Computed values

We ran SevenNet-0 (machine-learned potential) on Y3InP4 [Pm-3m] and found that its Voigt–Reuss–Hill shear modulus is 42.04 GPa, its VRH Young's modulus is 108.9 GPa, its elastic tensor component C$_{11}$ is 169.8 GPa, its elastic tensor component C$_{12}$ is 48.17 GPa, its elastic tensor component C$_{44}$ is 32.72 GPa and its highest zone-center phonon frequency of the computed cell is 272.3 1/cm.
We ran PET-MAD-S 1.6 (machine-learned potential) on W$_2$MoSi$_6$ (tungsten molybdenum silicide) [Fmmm, no. 69] and found that its Voigt–Reuss–Hill shear modulus is 174.0 GPa and its VRH Young's modulus is 404.2 GPa.
When FeTi2S2Se2 [C2/m] is calculated with MACE-MPA-0 (machine-learned potential), the Voigt–Reuss–Hill shear modulus is 50.97 GPa, the VRH Young's modulus is 116.1 GPa, the ν$_H$ is 0.139, the polycrystalline longitudinal sound velocity is 4.881 km s⁻¹, the aggregate shear-wave velocity V$_S$ is 3.160 km s⁻¹ and the Debye temperature (elastic) is 398.6 K.
When InGaAlP$_3$ (indium gallium aluminum phosphide) [P3m1, no. 156] is calculated with MACE-MPA-0 (machine-learned potential), the Voigt–Reuss–Hill shear modulus is 38.11 GPa, the VRH Young's modulus is 98.78 GPa, the elastic tensor component C$_{11}$ is 136.8 GPa, the elastic tensor component C$_{12}$ is 52.79 GPa, the elastic tensor component C$_{13}$ is 47.21 GPa and the elastic tensor component C$_{33}$ is 158.7 GPa.
We ran PET-OMAD-S (machine-learned potential) on Ge$_2$SnN$_4$ [Pm, no. 6] and found that its Voigt–Reuss–Hill shear modulus is 35.41 GPa, its VRH Young's modulus is 95.25 GPa and its highest zone-center phonon frequency of the computed cell is 861.4 1/cm.
When Bi$_2$TeSe [P3m1, no. 156] is calculated with PBE+D3(BJ), the Voigt–Reuss–Hill shear modulus is 24.61 GPa, the VRH Young's modulus is 61.75 GPa, the elastic tensor component C$_{11}$ is 82.18 GPa, the elastic tensor component C$_{12}$ is 22.63 GPa and the elastic tensor component C$_{13}$ is 30.29 GPa.
We ran MACE-MPA-0 (machine-learned potential) on SnCSi$_{22}$ [P1, no. 1] and found that its Voigt–Reuss–Hill shear modulus is 44.16 GPa, its VRH Young's modulus is 110.8 GPa, its highest zone-center phonon frequency of the computed cell is 471.2 1/cm, its mixing enthalpy with respect to C2 SnSi$_{11}$ and C2 CSi$_{11}$ is 3.508 meV per atom, its ν$_H$ is 0.255 and its theoretical Vickers hardness (H$_v$, empirical model) is 6.669 GPa.
When PtS [P42/mmc] is calculated with MACE-MPA-0 (machine-learned potential), the Voigt–Reuss–Hill shear modulus is 27.07 GPa, the VRH Young's modulus is 75.56 GPa, the elastic tensor component C$_{11}$ is 160.6 GPa, the elastic tensor component C$_{12}$ is 58.71 GPa, the elastic tensor component C$_{13}$ is 116.4 GPa and the elastic tensor component C$_{33}$ is 280.6 GPa.
We ran PET-OMAD-S (machine-learned potential) on InAlS$_3$ (indium aluminum sulfide) [Cc, no. 9] and found that its Voigt–Reuss–Hill shear modulus is 17.06 GPa, its VRH Young's modulus is 42.01 GPa, its highest zone-center phonon frequency of the computed cell is 491.0 1/cm, its ν$_H$ is 0.231, its polycrystalline longitudinal sound velocity is 3.830 km s⁻¹ and its aggregate shear-wave velocity V$_S$ is 2.264 km s⁻¹.
When MgZnBr$_4$ (magnesium zinc bromide) [C2/m, no. 12] is calculated with PET-OMAD-S+D3(BJ) (machine-learned potential), the Voigt–Reuss–Hill shear modulus is 15.03 GPa, the VRH Young's modulus is 37.91 GPa and the ν$_H$ is 0.261.
When Ge2SnSiO8 [Immm] is calculated with SevenNet-l3i5+D3(BJ) (machine-learned potential), the Voigt–Reuss–Hill shear modulus is 111.7 GPa, the VRH Young's modulus is 284.5 GPa, the highest zone-center phonon frequency of the computed cell is 861.5 1/cm and the mixing enthalpy with respect to Cmmm GeSiO$_4$ and Cmmm GeSnO$_4$ is 48.37 meV per atom.
Measurements on RbCdF3 (Pm-3m) find a shear modulus of 25.7 GPa (cubic perovskite, 298 K, Hill average of single-crystal elastic constants, ultrasonic pulse), a C11 of 109.6 GPa, a C12 of 37.3 GPa, a C44 of 20.4 GPa and a Poisson's ratio of 0.316 (perovskite (cubic), 298 K, Hill average from single-crystal constants, ultrasonic pulse). We ran SevenNet-0 (machine-learned potential) on RbCdF$_3$ (rubidium cadmium fluoride) [Pm-3m, no. 221] and found that its Voigt–Reuss–Hill shear modulus is 22.15 GPa, its VRH Young's modulus is 58.46 GPa, its elastic tensor component C$_{11}$ is 98.91 GPa, its elastic tensor component C$_{12}$ is 31.60 GPa, its elastic tensor component C$_{44}$ is 16.64 GPa and its ν$_H$ is 0.320.
We ran PET-OMat-S (machine-learned potential) on PtPd$_5$Si$_3$ (platinum palladium silicide) [Amm2, no. 38] and found that its Voigt–Reuss–Hill shear modulus is 53.52 GPa, its VRH Young's modulus is 145.9 GPa, its ν$_H$ is 0.363, its polycrystalline longitudinal sound velocity is 4.916 km s⁻¹, its aggregate shear-wave velocity V$_S$ is 2.279 km s⁻¹ and its Debye temperature (elastic) is 313.2 K.
We ran PET-OMAD-S (machine-learned potential) on In$_2$GaP$_2$As [Cm, no. 8] and found that its Voigt–Reuss–Hill shear modulus is 31.49 GPa and its VRH Young's modulus is 81.06 GPa.
We ran MACE-MPA-0 (machine-learned potential) on SnC3Si12 [P3m1] and found that its Voigt–Reuss–Hill shear modulus is 34.58 GPa, its VRH Young's modulus is 91.32 GPa, its elastic tensor component C$_{11}$ is 122.3 GPa, its elastic tensor component C$_{12}$ is 58.40 GPa, its elastic tensor component C$_{13}$ is 56.30 GPa and its elastic tensor component C$_{33}$ is 189.2 GPa.
We ran MACE-MPA-0 (machine-learned potential) on Al$_2$NP [R-3m, no. 166] and found that its Voigt–Reuss–Hill shear modulus is 35.35 GPa, its VRH Young's modulus is 96.20 GPa, its elastic tensor component C$_{11}$ is 146.3 GPa, its elastic tensor component C$_{12}$ is 104.3 GPa, its elastic tensor component C$_{13}$ is 74.85 GPa and its elastic tensor component C$_{33}$ is 248.8 GPa.